1. GeO2 [P1]: PBEsol mean atomic volume 19.5 Å^3/atom [lab value: GeO2 (P42/mnm): volume = 9.22 Å³/atom (diffraction)]
2. Ga-III [I4/mmm]: TM ρλ perpendicular to the c-axis 5.498 10⁻¹⁶ Ω m², ρλ along the c-axis 4.518 10⁻¹⁶ Ω m²
3. K3NaAg2Te3 [Amm2]: r²SCAN formation enthalpy -0.85 eV per atom
4. Al5P2As3 [I-4m2]: r²SCAN lowest ω_opt(Γ) (< 0 if imaginary) 81.98 cm-1, average lattice thermal conductivity at 300 K 47.96 W m-1 K-1, basal-plane (⊥ c) lattice thermal conductivity at T = 300 K 57.31 W m-1 K-1, average κL at 300 K (isotopically pure) 47.96 W m-1 K-1
5. TaSi2C3 [P3m1], on the lattice of TiSi2C3: WC DOS near EF (about ±0.2 eV) 0.393 states/eV per atom
6. LaHg3Al [I4mm], -0.5% biaxial strain in the (001) plane: SevenNet-l3i5 (machine-learned potential) (remark: without LO-TO splitting) highest optical phonon frequency at Γ 269 cm-1
7. MgCd3SeTe3 [Pmm2]: optPBE-vdW theoretical lowest direct band-gap energy E_dir 0.739 eV
8. KZnSb [P4/nmm]: LDA lowest ω_opt(Γ) (< 0 if imaginary) 30.67 cm-1
9. La6Sb2BiAs3 [C2]: PET-OMat-S (machine-learned potential) formation enthalpy -1.35 eV per atom
10. Ti2Pt2InSb [I-42d]: PBEsol (remark: doubtful) static εr 26.5
11. Sc2Zr2FeRuCo2 [I4mm]: PET-OMat-S (machine-learned potential) transverse sound velocity vt of the polycrystalline aggregate 2.941 km s⁻¹, Debye temperature from elastic constants 387.4 K
12. VPdGa2 [P4/mmm]: PET-OMat-S (machine-learned potential) mean atomic volume 14.6 Å^3/atom
13. NiSi2 [Fm-3m], -2.25% biaxial strain in the (110) plane: GFN1-xTB (tight binding) mean atomic volume 14.9 Å^3/atom [lab value: unstrained NiSi2 (Fm-3m): volume = 13.17 Å³/atom (diffraction)]
14. WMoGeSi3 [P4/mmm]: PBEsol formation enthalpy -0.42 eV per atom
15. Mg2SeTe [R-3m], +0.5% uniaxial strain along [1-100]: PBEsol (remark: without LO-TO splitting) highest optical phonon frequency at Γ 302 cm-1
16. In5AlP6 [P3m1]: r²SCAN lowest ω_opt(Γ) (< 0 if imaginary) 36.47 cm-1
17. Ta3NbCo2 [Fmm2]: r²SCAN DOS near EF (about ±0.2 eV) 0.834 states/eV per atom
18. CsKSeS [P3m1]: PBEsol+D3 theoretical bandgap energy 1.01 eV
19. AlPd2Cu [Fm-3m]: LDA theoretical bandgap energy 0.00 eV
20. double perovskite Ba2MgWO6: LDA theoretical lowest direct band-gap energy E_dir 3.018 eV
21. AuCuAl2Se4 [I-4]: PBEsol B0 71 GPa
22. CaAuZn2Ge [I4mm]: PET-OMat-S (machine-learned potential) formation enthalpy -0.47 eV per atom
23. In3Al4P4As3 [R3m]: r²SCAN formation enthalpy -0.52 eV per atom
24. beta-ZnMoO4, +3% uniaxial strain along [001]: PBEsol (remark: without LO-TO splitting) highest optical phonon frequency at Γ 857 cm-1 [lab value: unstrained ZnMoO4 (P2/c): highest zone-centre phonon = 878 cm⁻¹ (powder, FT-Raman)]
25. RbKCaPbO4 [P2/m]: PBEsol (remark: doubtful) static εr 15.6
26. BaNiCuSi [P63mc]: PET-OMat-S (machine-learned potential) Voigt–Reuss–Hill shear modulus 27.49 GPa, Young's modulus (Voigt–Reuss–Hill average) 72.18 GPa, C11 146.1 GPa, C12 56.37 GPa, C13 22.67 GPa, C33 102.4 GPa
27. Al7As2Sb5 [R3m]: r²SCAN hole effective mass (harmonic mean over directions) 0.254 m_e
28. ZnWF6 [R-3]: r²SCAN formation enthalpy -2.44 eV per atom
29. LiNbO2 [P63/mmc], +2% biaxial strain in the (10-10) plane: HSE06 (remark: without LO-TO splitting) highest optical phonon frequency at Γ 718 cm-1
30. Cd4SSeTe2 [P-42m]: LDA formation enthalpy -0.46 eV per atom
31. RbTl2NbSe4 [I-42m], at 3 GPa: r2SCAN+rVV10 mean atomic volume 28.6 Å^3/atom
32. Ag4Li2InGa [Cmmm], on the lattice of Ag4Zn2InGa: PBEsol lowest ω_opt(Γ) (< 0 if imaginary) 51.71 cm-1